Computed values

We ran DFT-PBE on HfMoO5 in Pm and found that its cell parameter a is 3.976 Å, its b-axis lattice constant is 3.794 Å, its unit-cell edge length c is 6.567 Å, its ρ_calc is 6.017 g/cm³, its nearest-neighbor distance averaged over all atoms is 1.888 Å and its β (conventional cell) is 99.10 °.
We ran DFT-PBE on AgAlB4C4 in P2/m (uniaxial strain ∥ [001]: -1%) and found that its cell parameter a is 4.718 Å, its b-axis lattice constant is 2.768 Å, its unit-cell edge length c is 7.571 Å, its ρ_calc is 3.906 g/cm³, its nearest-neighbor distance averaged over all atoms is 1.685 Å and its min. C–1NN distance is 1.543 Å.
We ran DFT-PBEsol on GeSi2 in I-4m2 and found that its cell parameter a is 3.903 Å, its unit-cell edge length c is 16.53 Å, its ρ_calc is 3.397 g/cm³, its nearest-neighbor distance averaged over all atoms is 2.382 Å, its min. Si–1NN distance is 2.366 Å and its distance from Si to its farthest first-shell neighbor is 2.403 Å.
When Ge2Si in P-3m1 is calculated with DFT-PBE, the cell parameter a is 4.001 Å, the unit-cell edge length c is 9.814 Å, the ρ_calc is 4.230 g/cm³ and the nearest-neighbor distance averaged over all atoms is 2.442 Å.
We ran DFT-PBEsol on CoNiSi2 in Pmm2 and found that its cell parameter a is 2.866 Å, its b-axis lattice constant is 3.290 Å, its unit-cell edge length c is 4.705 Å, its ρ_calc is 6.504 g/cm³ and its nearest-neighbor distance averaged over all atoms is 2.337 Å.
We ran PBE+U on Na3Cr6O13 in C2/m and found that its cell parameter a is 14.64 Å, its b-axis lattice constant is 3.824 Å, its unit-cell edge length c is 9.266 Å and its β (conventional cell) is 100.4 °.
We ran DFT-r2SCAN on ordered Na0.25Li0.75H in Pmmm and found that its cell parameter a is 2.968 Å, its ρ_calc is 1.049 g/cm³ and its nearest-neighbor distance averaged over all atoms is 2.049 Å.
When InBNP in R3m is calculated with DFT-PBE, the cell parameter a is 3.395 Å, the unit-cell edge length c is 17.02 Å, the ρ_calc is 5.004 g/cm³ and the nearest-neighbor distance averaged over all atoms is 1.823 Å.
When RuPt in P4/mmm (biaxially strained by -1.6% in the (001) plane) is calculated with DFT-r2SCAN, the cell parameter a is 2.671 Å, the unit-cell edge length c is 3.975 Å, the ρ_calc is 17.34 g/cm³, the nearest-neighbor distance averaged over all atoms is 2.671 Å, the min. Pt–1NN distance is 2.671 Å and the distance from Pt to its farthest first-shell neighbor is 2.742 Å.
When bcc vanadium is calculated with DFT-PBEsol, the cell parameter a is 2.966 Å, the ρ_calc is 6.481 g/cm³ and the nearest-neighbor distance averaged over all atoms is 2.569 Å. Measurements on V (Im-3m) find a = 3.03 Å (bcc) and a density of 6.09 g/cm³ (298 K, X-ray density).
We ran DFT (LDA) on Ag2PbGeO4 in P-3m1 (at 4 GPa) and found that its cell parameter a is 3.186 Å, its unit-cell edge length c is 12.71 Å, its ρ_calc is 8.311 g/cm³, its nearest-neighbor distance averaged over all atoms is 2.054 Å, its min. Ge–1NN distance is 2.064 Å and its distance from Ge to its farthest first-shell neighbor is 2.064 Å.
We ran DFT-PBEsol on In2MnSnTe4 in I-42m and found that its cell parameter a is 8.275 Å, its unit-cell edge length c is 6.803 Å, its ρ_calc is 6.515 g/cm³, its nearest-neighbor distance averaged over all atoms is 2.894 Å, its min. Mn–1NN distance is 2.708 Å and its distance from Mn to its farthest first-shell neighbor is 2.708 Å.
When SnSi4Ge5 in Imm2 is calculated with DFT-PBEsol, the cell parameter a is 3.989 Å, the b-axis lattice constant is 4.001 Å, the unit-cell edge length c is 28.32 Å, the ρ_calc is 4.366 g/cm³ and the nearest-neighbor distance averaged over all atoms is 2.424 Å.
We ran DFT-PBEsol on CsLaTi2Se6 in P-6m2 and found that its cell parameter a is 6.889 Å, its unit-cell edge length c is 5.830 Å, its ρ_calc is 5.832 g/cm³ and its nearest-neighbor distance averaged over all atoms is 2.715 Å.
We ran DFT-PBEsol on TiVSi2 in Immm (uniaxial strain ∥ [001]: +1%) and found that its cell parameter a is 3.400 Å, its b-axis lattice constant is 4.202 Å, its unit-cell edge length c is 7.511 Å, its ρ_calc is 4.796 g/cm³, its nearest-neighbor distance averaged over all atoms is 2.526 Å and its min. Ti–1NN distance is 2.547 Å.
When HfNiGe2Si2 in C2 (pressurized to 5 GPa) is calculated with DFT-PBEsol, the cell parameter a is 4.888 Å, the b-axis lattice constant is 8.060 Å, the unit-cell edge length c is 5.080 Å, the ρ_calc is 8.301 g/cm³ and the nearest-neighbor distance averaged over all atoms is 2.615 Å.
We ran DFT-PBE on Ga4PN3 in P-43m (pressurized to 5 GPa) and found that its cell parameter a is 4.748 Å, its ρ_calc is 5.460 g/cm³, its nearest-neighbor distance averaged over all atoms is 2.034 Å, its min. P–1NN distance is 2.218 Å, its distance from P to its farthest first-shell neighbor is 2.218 Å and its volume strain ε_V is -3.416 %.
We ran DFT-PBE on MgIrAs2 in R3m (pressurized to 3 GPa) and found that its cell parameter a is 4.023 Å, its unit-cell edge length c is 19.73 Å, its ρ_calc is 6.599 g/cm³, its nearest-neighbor distance averaged over all atoms is 2.406 Å, its min. Ir–1NN distance is 2.345 Å and its distance from Ir to its farthest first-shell neighbor is 2.380 Å.
We ran DFT-PBEsol on InAl3N4 in P3m1 and found that its cell parameter a is 3.207 Å, its unit-cell edge length c is 10.46 Å, its ρ_calc is 4.488 g/cm³, its nearest-neighbor distance averaged over all atoms is 1.914 Å, its min. N–1NN distance is 1.873 Å and its distance from N to its farthest first-shell neighbor is 2.184 Å.
When Nb4CP3 in Pmmm (pressurized to 15 GPa) is calculated with DFT-PBEsol, the cell parameter a is 3.323 Å, the b-axis lattice constant is 4.795 Å, the unit-cell edge length c is 6.923 Å, the ρ_calc is 7.173 g/cm³, the nearest-neighbor distance averaged over all atoms is 2.318 Å and the min. C–1NN distance is 2.191 Å.
We ran DFT-PBE on TmNi8P2 in C2/m and found that its cell parameter a is 10.72 Å, its b-axis lattice constant is 3.665 Å, its unit-cell edge length c is 8.512 Å and its β (conventional cell) is 127.0 °.
When GaAlNAs in P3m1 (biaxially strained by -1% in the (0001) plane) is calculated with DFT-PBE, the cell parameter a is 3.573 Å, the unit-cell edge length c is 18.11 Å, the ρ_calc is 4.620 g/cm³, the nearest-neighbor distance averaged over all atoms is 2.098 Å, the min. As–1NN distance is 2.348 Å and the distance from As to its farthest first-shell neighbor is 2.515 Å.
We ran DFT-PBE on In2GaAl3As6 in Cm (biaxially strained by +1% in the (010) plane) and found that its cell parameter a is 18.29 Å, its b-axis lattice constant is 4.134 Å, its unit-cell edge length c is 8.408 Å, its ρ_calc is 4.453 g/cm³, its nearest-neighbor distance averaged over all atoms is 2.525 Å and its min. Ga–1NN distance is 2.518 Å.
When ordered YIn0.5Ga0.5O3 in P-6m2 (biaxially strained by -1% in the (0001) plane) is calculated with DFT-PBEsol, the cell parameter a is 3.554 Å, the unit-cell edge length c is 11.94 Å, the ρ_calc is 5.827 g/cm³, the nearest-neighbor distance averaged over all atoms is 2.056 Å, the min. Ga–1NN distance is 1.869 Å and the distance from Ga to its farthest first-shell neighbor is 2.052 Å.
We ran DFT-PBEsol on La2AuAgAl6 in P4mm (+2% uniaxial strain along [010]) and found that its cell parameter a is 4.377 Å, its unit-cell edge length c is 10.86 Å, its ρ_calc is 5.945 g/cm³, its nearest-neighbor distance averaged over all atoms is 2.668 Å, its min. Al–1NN distance is 2.487 Å and its distance from Al to its farthest first-shell neighbor is 2.711 Å.
When ordered NbSe1.5Te0.5 in P3m1 (biaxially strained by +2% in the (0001) plane) is calculated with PBE+D3(BJ), the cell parameter a is 3.541 Å, the unit-cell edge length c is 12.33 Å, the ρ_calc is 6.822 g/cm³, the nearest-neighbor distance averaged over all atoms is 2.639 Å, the min. Nb–1NN distance is 2.595 Å and the distance from Nb to its farthest first-shell neighbor is 2.798 Å.
We ran DFT-PBE on Ruddlesden-Popper Sr3Fe2O6 in I4/mmm and found that its cell parameter a is 3.896 Å, its unit-cell edge length c is 20.21 Å, its ρ_calc is 5.094 g/cm³, its nearest-neighbor distance averaged over all atoms is 2.111 Å, its min. O–1NN distance is 1.937 Å and its distance from O to its farthest first-shell neighbor is 1.971 Å.
We ran rev-vdW-DF2 on ordered W0.5Mo0.5Te2 in P-6m2 (biaxially strained by +3% in the (0001) plane) and found that its cell parameter a is 3.641 Å, its unit-cell edge length c is 13.88 Å, its ρ_calc is 8.234 g/cm³, its nearest-neighbor distance averaged over all atoms is 2.755 Å, its min. Mo–1NN distance is 2.753 Å and its distance from Mo to its farthest first-shell neighbor is 2.753 Å.
When Ta2VC3 in Immm (biaxially strained by +0.75% in the (100) plane) is calculated with DFT (LDA), the cell parameter a is 3.044 Å, the b-axis lattice constant is 4.364 Å, the unit-cell edge length c is 9.218 Å, the ρ_calc is 12.17 g/cm³, the nearest-neighbor distance averaged over all atoms is 2.142 Å and the min. Ta–1NN distance is 2.153 Å.
We ran DFT-PBE on calcite-type scandium borate (pressurized to 6 GPa) and found that its cell parameter a is 4.764 Å, its unit-cell edge length c is 15.16 Å, its ρ_calc is 3.470 g/cm³, its nearest-neighbor distance averaged over all atoms is 1.529 Å, its min. O–1NN distance is 1.382 Å and its distance from O to its farthest first-shell neighbor is 1.382 Å. When ScBO3 (R-3c) at ambient pressure is measured, a = 4.754, c = 15.277 Å (powder, X-ray diffraction at ambient conditions). When ScBO3 (calcite, R-3c) at ambient pressure is measured, the density is 3.47 g/cm³ (X-ray).
We ran DFT-PBEsol on Mo2BC (molybdenum borocarbide) in I-4m2 (biaxially strained by +2% in the (001) plane) and found that its cell parameter a is 3.162 Å, its unit-cell edge length c is 16.11 Å, its ρ_calc is 8.852 g/cm³, its nearest-neighbor distance averaged over all atoms is 2.087 Å, its min. Mo–1NN distance is 2.285 Å and its distance from Mo to its farthest first-shell neighbor is 2.406 Å. In the lab, unstrained Mo2BC (Cmcm) shows a density of 8.74 g/cm³ (from unit cell).
When Ga2AlAs2Sb in P3m1 (uniaxial strain ∥ [11-20]: +0.5%) is calculated with DFT-r2SCAN, the cell parameter a is 4.122 Å, the unit-cell edge length c is 10.11 Å, the ρ_calc is 4.875 g/cm³, the nearest-neighbor distance averaged over all atoms is 2.486 Å, the min. Ga–1NN distance is 2.448 Å and the distance from Ga to its farthest first-shell neighbor is 2.581 Å.